{"compound": "cubic Ni₂In", "space_group": "Fd3̄m, cubic", "experimental value": "Ni2In (P63/mmc): volume = 13.56 Å³/atom (diffraction)", "method": "TPSS", "volume [Å³ per atom]": 14}
{"compound": "tetragonal Cd₅SSe₃Te", "space_group": "I4mm, tetragonal", "method": "HSE06", "volume [Å³ per atom]": 24}
{"compound": "SrPt2Ga3", "space_group": "P6/mmm", "method": "mBEEF", "volume [Å³ per atom]": 19}
{"compound": "InGa3Sb3As", "space_group": "Pm", "method": "MACE-MPA-0+D3(BJ) (machine-learned potential)", "volume [Å³ per atom]": 29}
{"compound": "V3Fe", "space_group": "Pm-3n", "system": "-2.25% biaxial strain in the (001) plane", "method": "TM", "volume [Å³ per atom]": 12}
{"compound": "monoclinic CaSnSe₂", "space_group": "C2/m, monoclinic", "method": "PET-MAD-S 1.6 (machine-learned potential)", "volume [Å³ per atom]": 27}
{"compound": "hexagonal Ti₄SnPN₂", "space_group": "P6̄m2, hexagonal", "method": "PBEsol", "volume [Å³ per atom]": 13}
{"compound": "Co2FeAl", "space_group": "Fm-3m", "system": "-3.6% uniaxial strain along [001]", "method": "PBEsol", "volume [Å³ per atom]": 11}
{"compound": "rhombohedral Li₂CdZnSb₂", "space_group": "R3m, rhombohedral", "method": "r2SCAN", "volume [Å³ per atom]": 23}
{"compound": "hexagonal ZrNi₂Ge", "space_group": "P6₃/mmc, hexagonal", "method": "MACE-MPA-0 (machine-learned potential)", "volume [Å³ per atom]": 15}
{"compound": "orthorhombic B₅N₄P", "space_group": "Imm2, orthorhombic", "method": "PBEsol", "volume [Å³ per atom]": 7}
{"compound": "trigonal SrCa₂As₂", "space_group": "P3̄m1, trigonal", "method": "PBEsol", "volume [Å³ per atom]": 30}
{"compound": "tetragonal InAl₂BN₄", "space_group": "P4̄2m, tetragonal", "method": "PBEsol", "volume [Å³ per atom]": 10}
{"compound": "monoclinic Sr₂SnSiGe", "space_group": "Pm, monoclinic", "method": "vdW-DF3-opt2", "volume [Å³ per atom]": 27}
{"compound": "tetragonal SrMgO₂", "space_group": "P4/nmm, tetragonal", "method": "PBEsol", "volume [Å³ per atom]": 14}
{"compound": "tetragonal Al₂GeS", "space_group": "I4̄2d, tetragonal", "system": "-1% biaxial strain in the (110) plane", "method": "PBE0+SOC", "volume [Å³ per atom]": 22}